Ga2InN3 [I-4m2]
functional: r2SCAN
calculated lowest direct bandgap: 1.022 eV

CaCN₂ (calcium cyanamide) [R3̄m, #166]
functional: r2SCAN
calculated lowest direct bandgap: 4.847 eV

AlBN2 [P-4m2], +4.5% biaxial strain in the (001) plane, other dimensions held
functional: HSE06@PBE
calculated lowest direct bandgap: 4.230 eV

half-Heusler GeHfPt, +0.8% uniaxial strain along [001]
functional: r2SCAN
calculated lowest direct bandgap: 1.550 eV

GaAlN₂ (gallium aluminum nitride) [P4/mmm, #123], -3% uniaxial strain along [001], other dimensions held
functional: PBEsol
calculated lowest direct bandgap: 2.256 eV

GaP (gallium phosphide), at 1 GPa
functional: PW91
calculated lowest direct bandgap: 1.895 eV
measured: GaP (zincblende, F-43m) at ambient pressure: smallest direct gap = 2.89 eV (0 K)

galena (PbS) [Fm-3m], at 1 GPa
functional: PBE
calculated lowest direct bandgap: 0.252 eV
measured: PbS (rocksalt, Fm-3m) at ambient pressure: smallest direct gap = 0.41 eV (300 K)

BN [F-43m], -3% biaxial strain in the (110) plane, other dimensions held
functional: GW (G0W0 from PBE)
calculated lowest direct bandgap: 10.95 eV
measured: BN (hexagonal (h-BN), P63/mmc): smallest direct gap = 6.4 eV (film, 300 K, photocurrent spectroscopy)

BaCd₂P₂ (barium cadmium phosphide) [P3̄m1, #164]
functional: r2SCAN
calculated lowest direct bandgap: 1.218 eV
measured: band gap = 1.51 eV (extrapolated with Varshni's formula, for 0 K, by photoluminescence)

STeZn₂ [P3m1, #156]
functional: HSE06@PBE
calculated lowest direct bandgap: 1.073 eV

In₂AlAs₃ (indium aluminum arsenide) [P3m1, #156]
functional: PBE0
calculated lowest direct bandgap: 1.542 eV

wurtzite zinc sulfide, -0.75% biaxial strain in the (0001) plane
functional: PBE0@PBE
calculated lowest direct bandgap: 4.231 eV
measured: unstrained ZnS (2H, P63mc): band gap = 3.91 eV (2 K, gap at Gamma)

macedonite (lead titanate), -0.8% biaxial strain in the (001) plane
functional: GW (G0W0 from PBE)
calculated lowest direct bandgap: 4.237 eV

BeSeTeZn [R3m, #160]
functional: HSE06
calculated lowest direct bandgap: 2.519 eV

antifluorite magnesium silicide, +3% uniaxial strain along [001]
functional: PBEsol
remark: doubtful: the gap is so narrow that the bands may be crossed or inverted
calculated lowest direct bandgap: 1.694 eV
measured: unstrained Mg2Si (antifluorite, Fm-3m): smallest direct gap = 2.27 eV (E0 transition at k = 0, tentative assignment, electroreflectance)

rock-salt strontium telluride, +1.2% biaxial strain in the (110) plane
functional: PBEsol
calculated lowest direct bandgap: 2.232 eV
measured: unstrained SrTe (Fm-3m): smallest direct gap = 3.6 eV (optical spectroscopy)